Calculated properties

r²SCAN run on orthorhombic Br₁₀Cl₂Cs₃Ir₂Rb in Pmm2, orthorhombic, external pressure of 2 GPa finished: net spin moment = 0.11 Bohr magnetons per atom
PBEsol+SOC run on tetragonal AlGeMn₂ in P4/mmm, tetragonal finished: net spin moment = 0.64 Bohr magnetons per atom
rev-vdW-DF2 run on monoclinic PtS₆TiV in Cm, monoclinic, constrained to the TiVPtSe₆ lattice finished: net spin moment = 0.11 Bohr magnetons per atom
PBEsol run on cubic Au₃V in Pm-3m, cubic, AFM ↑↑↓↓ finished: net spin moment = 0.00 Bohr magnetons per atom
r²SCAN run on orthorhombic Fe₅Pd₄Ru in Cmmm, orthorhombic, -3% biaxial strain parallel to (100), zero out-of-plane strain finished: net spin moment = 1.64 Bohr magnetons per atom
LDA run on orthorhombic CrPt₅ in Cmmm, orthorhombic finished: net spin moment = 0.41 Bohr magnetons per atom
PBEsol+SOC run on hexagonal EuPd₅ in P6/mmm, hexagonal finished: net spin moment = 1.07 Bohr magnetons per atom
MVS run on orthorhombic CoFeNiV in Pmmm, orthorhombic (remark: doubtful) finished: net spin moment = 0.46 Bohr magnetons per atom
LDA run on tetragonal CrGa₅Y in P4/mmm, tetragonal, FM ordering finished: net spin moment = 0.31 Bohr magnetons per atom
r²SCAN run on hexagonal AuNi₃ in P6₃/mmc, hexagonal, constrained to the Ni₃In lattice finished: net spin moment = 0.51 Bohr magnetons per atom; vs experiment: unstrained Ni0.75Au0.25 (alloy, Fm-3m): saturation moment per atom 0.32 μB (quenched solid solution, from saturation magnetisation extrapolated to 0 K)
LAK run on tetragonal AlMn₃Ta₂ in P4/mmm, tetragonal finished: net spin moment = 0.94 Bohr magnetons per atom
r²SCAN run on rhombohedral FeO₃Tl in R-3, rhombohedral finished: net spin moment = 0.00 Bohr magnetons per atom
WC run on cubic CoIrMnSn in F-43m, cubic finished: net spin moment = 1.25 Bohr magnetons per atom
LDA (VWN) run on B2 CuTi finished: net spin moment = 0.35 Bohr magnetons per atom
r²SCAN run on orthorhombic GaMgO₄V in Imma, orthorhombic finished: net spin moment = 0.29 Bohr magnetons per atom
r²SCAN run on monoclinic Ca₃Mn₂N₄ in C2/m, monoclinic, FM ordering finished: net spin moment = 0.26 Bohr magnetons per atom
r²SCAN run on monoclinic CoCu₁₀Ru in Pm, monoclinic (remark: doubtful) finished: net spin moment = 0.24 Bohr magnetons per atom
LAK run on tetragonal FeMoV in P4/nmm, tetragonal, constrained to the VCrFe lattice (remark: doubtful) finished: net spin moment = 0.54 Bohr magnetons per atom
rev-vdW-DF2+SOC run on Mn2NiAl3 in P4/mmm finished: net spin moment = 0.76 Bohr magnetons per atom
PBEsol run on monoclinic Mo₃Ni₄O₁₆W in C2, monoclinic finished: net spin moment = 0.33 Bohr magnetons per atom
PBEsol run on Mg2CrN3 in C2/c finished: net spin moment = 0.17 Bohr magnetons per atom
HSE06+D3(BJ) run on Cu2CdSnO4 in C2 finished: net spin moment = 0.12 Bohr magnetons per atom
LDA run on rock salt neptunium nitride finished: net spin moment = 1.28 Bohr magnetons per atom; vs experiment: saturation moment per atom 0.7 μB (NaCl type)
HSE06 run on cubic AlFe₂Hf in Fm-3m, cubic, [110] axis strained uniaxially by -2% finished: net spin moment = 0.25 Bohr magnetons per atom
r²SCAN run on orthorhombic Co₂Fe₃NiPt₆ in Amm2, orthorhombic, external pressure of 3 GPa finished: net spin moment = 1.39 Bohr magnetons per atom
r²SCAN run on cubic EuHg in Pm-3m, cubic finished: net spin moment = 3.57 Bohr magnetons per atom
LDA run on L21 Cu₂MnSn, noncollinear tetrahedral spin configuration finished: net spin moment = 0.00 Bohr magnetons per atom; vs experiment: Cu2MnSn (Fm-3m): saturation moment per atom 1.028 μB (saturation magnetisation)
LDA run on V4S5Se2Te in P3m1 finished: net spin moment = 0.23 Bohr magnetons per atom
PBEsol run on tetragonal Co₂Fe₂GaIr₂Si in P-4m2, tetragonal finished: net spin moment = 1.05 Bohr magnetons per atom
r²SCAN run on triclinic Co₂FeNiPd in P1, triclinic finished: net spin moment = 1.51 Bohr magnetons per atom
r2SCAN+rVV10 run on monoclinic CrTa₂Te₆ in C2/m, monoclinic finished: net spin moment = 0.38 Bohr magnetons per atom
PBEsol run on copper aluminate spinel, [001] axis strained uniaxially by +1% finished: net spin moment = 0.14 Bohr magnetons per atom